Formula  Symmetry  System  Theory  Remark  Result  measured
CaLiYIn  F-43m  on the lattice of CaLiScIn  LDA  -  calculated energy band gap 0.0 eV  -
KNa2ZnH5  Immm  -0.5% biaxial strain in the (001) plane  PBEsol+D3  -  calculated energy band gap 0.7 eV  -
LiAu₃Hf₂  P4mm  -  PBEsol  without LO-TO splitting  highest Γ-point phonon frequency 438 cm⁻¹  -
ordered Mg₀.₂Hg₀.₆Zn₀.₂Te  R3m  ε_[11-20] = +2.4%, uniaxial  MACE-MPA-0 (machine-learned potential)  -  strain energy per atom 2.397 meV atom⁻¹; applied uniaxial stress (σ > 0 for tension) 0.910 GPa  -
ordered AlP₀.₅As₀.₂₅Sb₀.₂₅  P-4m2  -  PET-OMat-S (machine-learned potential)  -  Hill-averaged shear modulus GH 37.70 GPa; VRH Young's modulus 95.46 GPa; C11 125.9 GPa; C12 26.80 GPa; C13 50.97 GPa; C33 102.9 GPa  -
ordered LiAl₀.₅Ga₀.₅Se₂  I-4  -  PET-OMAD-S (machine-learned potential)  -  wavenumber of the lowest-lying optical phonon at the Brillouin zone centre (negative if imaginary) 68.72 cm⁻¹  -
PdZrSi  Pnma  -  OFR2  doubtful: it includes the strain energy of another functional's geometry  enthalpy of formation -1.0 eV/atom  -
Zn₂PtSr  R-3m  using the SrPtAl₂ cell parameters  r²SCAN  -  product of resistivity and electron mean free path in the ab plane 10.77 10⁻¹⁶ Ω m²; c-axis resistivity scaling figure of merit (ρ0λ) 52.90 10⁻¹⁶ Ω m²  -
ZnGePAs  R3m  -  v2-sregTM  -  average DOS within approximately ±0.2 eV of the Fermi level 0.055 states/eV per atom  -
Rb5TlC2O6F2  Pm  -  PBEsol  -  highest zone-center phonon frequency of the computed cell 1421 cm⁻¹  -
AsP₃O₄F₄  P1  -  rVV10  -  enthalpy of formation -1.9 eV/atom  -
CV₂  P-3m1  ε_[0001] = +3%, uniaxial  HSE12  -  mean atomic volume 11 Å^3/atom  unstrained CV2 (Pbcn): volume 10.99 Å³/atom (diffraction)
TaZrHf₂N₄  Pmm2  -  BLYP  -  average DOS within approximately ±0.2 eV of the Fermi level 0.364 states/eV per atom  -
Y₃SiC  Pm-3m  using the Sc₃SiC cell parameters  LDA  -  average DOS within approximately ±0.2 eV of the Fermi level 0.322 states/eV per atom  -
Pd₄V₅Ta  Cmmm  -  PET-MAD-S 1.6 (machine-learned potential)  -  mean atomic volume 14 Å^3/atom  -
Ga₂NbTa₂  P4/mbm  -  PBEsol  -  enthalpy of formation -0.3 eV/atom  -
Pd₂CuV  I-4m2  -  PBEsol  -  speed of sound (longitudinal, polycrystalline) 5.422 km/s; polycrystalline shear wave velocity 2.724 km/s; Debye temperature ΘD from the average sound velocity 383.3 K  -
fluorite-type SnO2  Fm-3m  -  r²SCAN  -  ΔE (vs. Pnma phase) 110.0 meV atom⁻¹  -
Al₃Ni₂Y  P6/mmm  -  HSE06  -  wavenumber of the lowest-lying optical phonon at the Brillouin zone centre (negative if imaginary) 133.7 cm⁻¹  -
InCuCl₄  I-4  -  LDA  -  enthalpy of formation -1.0 eV/atom  -
B-tantalum(V) oxide  C2/c  -1% (001) biaxial strain  r²SCAN  without LO-TO splitting  highest Γ-point phonon frequency 964 cm⁻¹  -
AuCa₂O₂Br  R-3m  -  PBEsol  -  bulk modulus K 62 GPa  -
MgCdZnS3  R3m  +2% uniaxial strain along [11-20]  r²SCAN  -  mean atomic volume 23 Å^3/atom  -
Mg2BN2Br  C2/c  -  PBEsol  without LO-TO splitting  highest Γ-point phonon frequency 1731 cm⁻¹  -
Rh₄Ta₃Hf  Cm  -  HSE06  -  calculated energy band gap 0.0 eV  -
CsCl-type ruthenium monosilicide  -  -  r²SCAN-L  -  enthalpy of formation -0.5 eV/atom  RuSi (phase not stated): formation enthalpy -67 kJ/mol (298 K)
Sr2PtAu  P4/mmm  -  r²SCAN  -  average DOS within approximately ±0.2 eV of the Fermi level 0.463 states/eV per atom; mean magnitude of the group velocity on the Fermi surface 6.179 10⁵ m/s; directionally averaged bare plasma frequency 4.971 eV; basal-plane Drude plasma energy ħω_p 5.020 eV; ħω_p,c 4.871 eV; direction-averaged ρλ 16.07 10⁻¹⁶ Ω m²  -
Ti₃TaC₄  Cmmm  -  r²SCAN  -  average DOS within approximately ±0.2 eV of the Fermi level 0.215 states/eV per atom  -
double perovskite strontium aluminum tantalate  -  +1% (110) biaxial strain  PBEsol  without LO-TO splitting  highest Γ-point phonon frequency 842 cm⁻¹  -
Zn₃AuPd₂  P4/mmm  at a pressure of 2.5 GPa  r²SCAN  -  ΔV/V0 -1.594 %  -
gallium(III) nitride  -  ε_[11-20] = +2.4%, uniaxial  Tersoff (force field)  -  strain energy per atom 5.303 meV atom⁻¹; applied uniaxial stress (σ > 0 for tension) 6.285 GPa  -
Ga₂CuLiS₄  I-42m  -  HSE06  -  highest zone-center phonon frequency of the computed cell 412.4 cm⁻¹  -